{"compound": "La3 Ni1 Sn3", "space_group": "C2/m, #12", "method": "DFT-r2SCAN", "ρλ figure of merit along the worst transport axis [×10⁻¹⁶ Ω m²]": 47.7, "transport spin polarization Pt [%]": 26}
{"compound": "C1 Co1 Rh2 Sc1", "space_group": "P4/mmm, #123", "method": "DFT-r2SCAN", "C 2p orbital occupancy per atom": 3.3, "occupied C 2p band centre relative to EF [eV]": -6.10}
{"compound": "sodalite-type Ca₄Al₆O₁₃", "method": "DFT-r2SCAN", "first-order pressure coefficient of the electronic gap [meV/GPa]": 55.9, "calculated V(dE_g/dV) [eV]": -5.65, "calculated dE_g^dir/d ln V [eV]": -6.04, "incompressibility K [GPa]": 101}
{"compound": "In8 Pd1 Sc2", "space_group": "P4/mmm, #123", "method": "DFT-r2SCAN", "average net Bader charge per Sc atom [e]": 1.38, "average net Bader charge per Pd atom [e]": -0.87, "average net Bader charge per In atom [e]": -0.24}
{"compound": "Bi3 Nb12 Ta1", "space_group": "Pmmm, #47", "method": "DFT-r2SCAN", "interband ε2 averaged over 800–2500 nm": 60}
{"compound": "Ag1 Au2 Sc3", "space_group": "P3̄m1, #164", "method": "DFT-r2SCAN", "interband ε2 at 0.5 eV": 76, "interband ε2 at 0.75 eV": 25, "interband ε2 at 1 eV": 11, "interband ε2 at 1.25 eV": 6.9, "interband ε2 at 1.5 eV": 7.0, "interband ε2 at 2 eV": 5.5}
{"compound": "ordered HfSb₀.₂₅As₀.₅P₀.₂₅", "space_group": "P6̄m2, #187", "method": "DFT-r2SCAN", "calculated band gap [eV]": 0.00}
{"compound": "1T-PtSe2", "space_group": "P-3m1", "method": "r²SCAN+rVV10", "Drude plasma frequency [eV]": 0.95, "√⟨v_F²⟩ [×10⁵ m/s]": 3.24, "λ × ρ0 [×10⁻¹⁶ Ω m²]": 186, "smallest intraband plasma frequency [eV]": 0.88, "ωp,max [eV]": 1.06, "ρλ product along the best axis [×10⁻¹⁶ Ω m²]": 151, "experimental value": "plasma energy = 1.09 eV (in the basal plane, 10 K, Drude-Lorentz fit to infrared conductivity)"}